Task: estimate the HSE result for CsRbMgCrH6 in No. 156 (alternating spin-up and spin-down (0001) planes) (remark: doubtful: it includes the strain energy of another functional's geometry).
Answer: E − E(FM start) -1.36 meV per Cr atom

Task: estimate the GGA-PBEsol result for Ba2NiF6 in No. 164.
Answer: average volume per atom 14.0 Å^3/atom

Task: estimate the HSE result for Zn5SeTe4 in No. 82.
Answer: ρ 5.481 g/cm3, avg. NN distance rNN 2.572 Å, lattice constant a 9.579 Å, unit cell dimension c 6.051 Å and average distance from the Se site to its 4 nearest neighbors 2.495 Å

Q: What does HSE give for ZrRhAl5 in No. 123?
A: The average volume per atom is 16.8 Å^3/atom.

Task: estimate the r²SCAN result for Ti3Ru4Ge4 in No. 71.
Answer: ρ 8.178 g/cm3, avg. NN distance rNN 2.492 Å, lattice constant a 3.797 Å, unit cell dimension b 6.918 Å, unit cell dimension c 12.96 Å and mean radius of the first coordination shell around the titanium site 2.855 Å

Q: What does HSE give for Ba2PH in No. 129 (same cell size and shape as Ba2AsH)?
A: The computed minimum vertical band gap is 1.415 eV, the elastic modulus C11 is 21.48 GPa, the elastic modulus C12 is 52.14 GPa, the elastic modulus C13 is 12.25 GPa, the elastic modulus C33 is 78.95 GPa and the elastic modulus C44 is 9.60 GPa.

Task: estimate the HSE result for Ga4Al3NAs6 in No. 160.
Answer: computed electronic band gap 0.50 eV

Task: estimate the r²SCAN result for AlVO3 in No. 12 (parallel (FM) spin order).
Answer: computed electronic band gap 0.22 eV

Q: What does GGA-PBEsol give for La2Rh4GaAl3 in No. 115?
A: The formation energy is -0.83 eV per atom.

Task: estimate the r²SCAN result for Sb4SSe5 in No. 12 ((001) biaxial strain, ε∥ = -3.6%, ε⊥ = 0).
Answer: avg. NN distance rNN 2.650 Å, shortest Se–X distance (X in the first shell) 2.580 Å and longest center-to-vertex distance in the Se coordination polyhedron 3.301 Å

Task: estimate the GGA-PBEsol result for Sr3Hf2S7 in I4/mmm (on the lattice of Ba3Hf2S7).
Answer: orientationally averaged effective hole mass (harmonic average) 0.742 mₑ

Q: What does SevenNet-l3i5 (machine-learned potential) give for Bi2TeO6 in No. 41 ((001) in-plane biaxial strain of -1.5%)?
A: The energy difference ΔE with respect to the unstrained lattice is 4.210 meV per atom and the average in-plane stress (σxx + σyy)/2 (tensile > 0) is -3.222 GPa.

Task: estimate the LDA result for C30H15IN9 in No. 1 (P = 4 GPa).
Answer: largest on-site spin moment 0.000 Bohr magnetons

Q: What does r²SCAN give for BaPdAuGa in R3m (on the lattice of BaPdCuGa)?
A: The bulk modulus is 75 GPa.

When unstrained Li3TaO4 (C2/c) is measured, the smallest direct gap is 4.85 eV (diffuse reflectance).
Q: What does HSE give for beta-Li3TaO4 (+2% uniaxial deformation along [001], cell otherwise fixed)?
A: The computed minimum vertical band gap is 6.308 eV, the energy difference ΔE with respect to the unstrained lattice is 2.187 meV per atom and the uniaxial tensile stress (negative in compression) is 4.081 GPa.

Task: estimate the r2SCAN+D3(BJ) result for ZrPtSe3Te in No. 8 (P = 0.5 GPa).
Answer: lattice constant a 14.11 Å, unit cell dimension b 3.743 Å, unit cell dimension c 6.267 Å, ρ 7.238 g/cm3, avg. NN distance rNN 2.580 Å and shortest Se–X distance (X in the first shell) 2.530 Å

Q: What does HSE give for epsilon-Ag3Sn?
A: The average DOS within approximately ±0.2 eV of the Fermi level is 0.204 states/eV per atom.

Task: estimate the v2-sregTM result for Ni5Co2Sn in No. 139.
Answer: magnetic moment 0.67 Bohr magnetons per atom

Q: What does HSE give for InAl3PAs3 in No. 25 (-1.6% uniaxial deformation along [001])?
A: The longest center-to-vertex distance in the In coordination polyhedron is 2.595 Å and the average lateral strain is 0.538 %.

Q: What does RPA@r2SCAN give for TiGe2 in No. 139?
A: The formation energy is -0.20 eV per atom.

Q: What does r²SCAN give for MgS in No. 156?
A: The orientationally averaged effective hole mass (harmonic average) is 0.920 mₑ.

Q: What does r²SCAN give for LuOH in R-3m?
A: The lowest zone-centre optic mode frequency (negative when imaginary) is 91.06 cm^-1.

Experimentally, Cu2CdSiS4 (Pmn21) has a band gap of 2.52 eV (powder, UV/Vis/NIR diffuse reflectance).
Q: What does HSE12 give for wurtz-stannite Cu2CdSiS4?
A: The computed electronic band gap is 2.77 eV.

Task: estimate the LAK result for VO in No. 189 (same cell size and shape as TiO).
Answer: average DOS within approximately ±0.2 eV of the Fermi level 0.878 states/eV per atom, spin polarization around the Fermi energy 79.49 % and largest on-site spin moment 1.330 Bohr magnetons

Task: estimate the MACE-MPA-0 (machine-learned potential) result for NiPdSe2 in No. 58 (remark: without LO-TO splitting).
Answer: highest phonon wavenumber at q = 0 (without LO–TO splitting) 199 cm^-1

Task: estimate the SevenNet-l3i5 (machine-learned potential) result for TaCoSi in No. 216.
Answer: bulk modulus 173 GPa

Task: estimate the LDA result for 1T-TaTe2 in P-3m1.
Answer: average DOS within approximately ±0.2 eV of the Fermi level 0.622 states/eV per atom and ⟨vF⟩ 4.887 10⁵ m/s

Task: estimate the r²SCAN result for C18H10Cl2O2S2 in No. 2 (+1.5% uniaxial deformation along [100], cell otherwise fixed).
Answer: effective mass of electrons 5.54 mₑ

Q: What does r²SCAN give for Hf7AlC2N2 in No. 25?
A: The average volume per atom is 15.2 Å^3/atom.

Q: What does AM05 give for KAgO2 in No. 47 ((001) biaxial strain, ε∥ = -3%, ε⊥ = 0)?
A: The orientationally averaged effective hole mass (harmonic average) is 1.604 mₑ, the energy difference ΔE with respect to the unstrained lattice is 12.70 meV per atom and the average in-plane stress (σxx + σyy)/2 (tensile > 0) is -4.448 GPa.

Task: estimate the HSE result for Au8Cd3 in C2/m (on the lattice of Au8Ag3).
Answer: average DOS within approximately ±0.4 eV of the Fermi level 0.240 states/eV per atom

Task: estimate the LDA result for KRb3Li4Te4 in No. 107 ((001) in-plane biaxial strain of -0.5%).
Answer: average volume per atom 29.0 Å^3/atom